Computed values

InYScAl [F-43m, #216]; HISS (remark: without LO-TO splitting); top zone-centre optical mode: 237 cm⁻¹
AgAuSn [I4mm, #107]; DFT (PBEsol) (remark: without LO-TO splitting); top zone-centre optical mode: 150 cm⁻¹
CuAlBr4 (copper(I) tetrabromoaluminate) [I-4, #82]; PET-OMAD-S+D3(BJ) (machine-learned potential) (remark: without LO-TO splitting); top zone-centre optical mode: 381 cm⁻¹
CdI2-type nickel dioxide, +4.5% shear strain between [11-20] and [0001]; r2SCAN+D3(BJ) (remark: without LO-TO splitting); top zone-centre optical mode: 682 cm⁻¹
ZnSe (zinc selenide) [P6_3mc, #186]; DFT (r2SCAN) (remark: without LO-TO splitting); top zone-centre optical mode: 247 cm⁻¹ [experiment: ZnSe (zinc blende, F-43m): highest zone-centre phonon = 205 cm⁻¹ (powder, 300 K, Raman scattering)]
Pt2IrAg [Pmmm, #47]; MACE-MPA-0 (machine-learned potential) (remark: without LO-TO splitting); top zone-centre optical mode: 156 cm⁻¹
Fe5NiGa2 [I4/mmm], -3% biaxial strain in the (100) plane, other dimensions held; DFT (PBEsol) (remark: without LO-TO splitting); top zone-centre optical mode: 358 cm⁻¹
B2AsN [P-4m2, #115], at 2 GPa; DFT (r2SCAN) (remark: without LO-TO splitting); top zone-centre optical mode: 867 cm⁻¹
LuOsSi3 [I4mm, #107], on the lattice of LaOsSi3; DFT (PBEsol) (remark: without LO-TO splitting); top zone-centre optical mode: 403 cm⁻¹
TaZrCrRu [P4mm]; DFT (PBEsol) (remark: without LO-TO splitting); top zone-centre optical mode: 265 cm⁻¹
BaMgTe2 [Cmcm, #63]; DFT (PBEsol) (remark: without LO-TO splitting); top zone-centre optical mode: 282 cm⁻¹
Al2InP3 [P6_322, #182], -3.6% biaxial strain in the (10-10) plane; PET-OMAD-S (machine-learned potential) (remark: without LO-TO splitting); top zone-centre optical mode: 390 cm⁻¹
Hf2MnRh [P4/mmm, #123], -0.8% uniaxial strain along [110]; SevenNet-l3i5 (machine-learned potential) (remark: without LO-TO splitting); top zone-centre optical mode: 193 cm⁻¹
CsCl-type MnPd, +2.4% biaxial strain in the (001) plane, other dimensions held; hybrid DFT (HSE06) (remark: not the ground state; without LO-TO splitting); top zone-centre optical mode: 177 cm⁻¹
BaSr2MgSi2O8 [P-3m1, #164]; hybrid DFT (HSE06) (remark: without LO-TO splitting); top zone-centre optical mode: 1021 cm⁻¹
ordered Mg0.25Hg0.75S [P-43m, #215]; PET-MAD-S 1.6 (machine-learned potential) (remark: without LO-TO splitting); top zone-centre optical mode: 328 cm⁻¹
Ca2SiO4 (dicalcium silicate) [Fddd, #70]; DFT (r2SCAN) (remark: without LO-TO splitting); top zone-centre optical mode: 930 cm⁻¹
ZrPd5As [P4/mmm, #123]; DFT (PBEsol) (remark: without LO-TO splitting); top zone-centre optical mode: 232 cm⁻¹
ordered Mg0.6Zn0.4O [C2/m, #12], +1.5% biaxial strain in the (010) plane, other dimensions held; rigid-ion Morse (force field) (remark: without LO-TO splitting); top zone-centre optical mode: 639 cm⁻¹
B2 CoGa [Pm-3m]; DFT (LDA) (remark: without LO-TO splitting); top zone-centre optical mode: 251 cm⁻¹
NaPbSeI [R3m, #160]; PET-MAD-S 1.6 (machine-learned potential) (remark: without LO-TO splitting); top zone-centre optical mode: 151 cm⁻¹
Ta2O5 (tantalum pentoxide) [C2/m, #12]; DFT (PBEsol) (remark: without LO-TO splitting); top zone-centre optical mode: 989 cm⁻¹
W2MoPd [P4/mmm]; hybrid DFT (HSE06) (remark: without LO-TO splitting); top zone-centre optical mode: 254 cm⁻¹
BaNbP2O8 [C2/m, #12], +0.75% uniaxial strain along [100]; DFT (r2SCAN) (remark: without LO-TO splitting); top zone-centre optical mode: 1182 cm⁻¹